According to GGA-PBEsol, the (100) surface of Eu2CN2Cl2 in C2/m (9.4 Å film) has a largest spin moment on one atom of 6.750 μB.
At the r2SCAN+D3(BJ)-ATM level, Cu2Ge3O8 in C2/m (remark: not the ground state) shows a largest spin moment on one atom of 0.707 μB.
At the r2SCAN+rVV10 level, Mn$_{2}$CoGa in F$\bar{4}$3m, #216 shows a largest spin moment on one atom of 3.665 μB.
According to vdW-DF-cx, Co$_{2}$AsO$_{4}$Cl in P2$_{1}$/m, #11 has a largest spin moment on one atom of 2.548 μB.
At the GGA-PBEsol level, the MnFe$_{2}$F$_{8}$ (110) surface in I$\bar{4}$2m, #121 (10.0 Å film) (remark: not the ground state; doubtful: the result may have an error that comes from the set-up or the analysis) shows a largest spin moment on one atom of 4.323 μB.
At the r²SCAN level, Cs$_{2}$IrPdO$_{6}$ in P$\bar{3}$m1, #164 (remark: not the ground state) shows a largest spin moment on one atom of 1.240 μB.
At the GGA-PBEsol level, the (001) surface of Ba2CuP2O8 in C2/m (13.2 Å film) (remark: not the ground state) shows a largest spin moment on one atom of 0.616 μB.
According to PBEsol+SOC, the thortveitite-type Mn$_{2}$As$_{2}$O$_{7}$ (110) surface (5.2 Å film) (remark: not the ground state) has a largest spin moment on one atom of 4.454 μB and a largest orbital moment on one atom, in size of 0.000 μB.
At the GGA-PBEsol level, neutral interstitial hydrogen in ScAgH$_{4}$Cr$_{2}$O$_{10}$ in P$\bar{1}$, #2 (36-atom cell) (remark: doubtful: differences from other cells or methods may come from unequal k-meshes, smearings or other settings) shows a largest spin moment on one atom of 0.685 μB.
According to vdW-DF2, the USeTe (110) surface in Pnma, #62 (7.3 Å film) has a largest spin moment on one atom of 2.323 μB.
According to LDA, the Rb$_{3}$Mn$_{2}$Br$_{7}$ (001) surface in I4/mmm, #139 (13.6 Å film) (remark: not the ground state) has a largest spin moment on one atom of 4.535 μB.
At the SCAN+rVV10 level, double perovskite NaLa$_{2}$RuO$_{6}$ (remark: not the ground state) shows a largest spin moment on one atom of 2.016 μB. Measurements on it find an ordered moment of 1.87 μB (for Ru, at 4 K, by neutron diffraction, on a powder).
According to r²SCAN, the MgFeF$_{4}$ (001) surface in C2/c, #15 (5.3 Å film) has a largest spin moment on one atom of 3.604 μB.
According to r²SCAN, ScVCr2O6 in R3 has a largest spin moment on one atom of 2.531 μB.
According to r²SCAN, the ScCo (110) surface in Pm$\bar{3}$m, #221 (8.7 Å film) has a largest spin moment on one atom of 1.409 μB.
According to HSE, manganese incorporated on the copper sublattice in CoAg$_{2}$Cu in Pmm2, #25 (25% Mn) has a largest spin moment on one atom of 4.499 μB.